Calculated properties

La$_{4}$TiPS$_{2}$ in P2/m / DFT-r2SCAN / total magnetic moment per atom 0.4 μB per atom
C$_{10}$H$_{24}$Cu$_{2}$N$_{4}$O$_{8}$ in P-1, under an applied pressure of 4 GPa / TPSS (remark: not the ground state) / total magnetic moment per atom 0.0 μB per atom
VNbO$_{4}$ in P2$_{1}$/m, applied [001]–[100] shear of +6.75% / DFT (LDA) / total magnetic moment per atom 0.3 μB per atom
Co$_{7}$Pt in Fmm2 / DFT (LDA) / total magnetic moment per atom 1.4 μB per atom
Fe3Pt in Immm / PBEsol+SOC / total magnetic moment per atom 2.1 μB per atom; vs experiment: Fe0.75Pt0.25 (Pm-3m): saturation moment per atom = 2.15 μB
Zr$_{2}$IrCo in R-3m, applied [110]–[001] shear of +2.25% / DFT-r2SCAN / total magnetic moment per atom 0.0 μB per atom
Fe$_{4}$CoNi$_{15}$ in P4/mmm / r2SCAN+rVV10 / total magnetic moment per atom 1.3 μB per atom
TiOF (titanium(III) oxyfluoride) in P4$_{1}$2$_{1}$2, keeping the VOF lattice / DFT (LDA) / total magnetic moment per atom 0.3 μB per atom
CoNiCu in P3m1, under an applied pressure of 4 GPa / DFT-PBEsol / total magnetic moment per atom 0.7 μB per atom
K$_{2}$MnGeF$_{6}$ in R-3, under biaxial strain of +1% in the (0001) plane / DFT-HSE06 / total magnetic moment per atom 0.5 μB per atom
CoNiFe6 in Cmmm, +4.5% shear strain between [010] and [100] / r2SCAN+rVV10 / total magnetic moment per atom 2.3 μB per atom
FeN in F-43m, on the lattice of ZnN / DFT-HSE06 / total magnetic moment per atom 0.0 μB per atom
CuRuC₅N₆O in I4mm / DFT-PBEsol / total magnetic moment per atom 0.1 μB per atom
Nb3Co2Mo2 in R-3m / HISS / total magnetic moment per atom 0.5 μB per atom
MnRu3Ge4 in R3 / DFT-PBEsol / total magnetic moment per atom 0.3 μB per atom
wurtzite-stannite Cu$_{2}$MnGeSe$_{4}$ / GAM / total magnetic moment per atom 0.6 μB per atom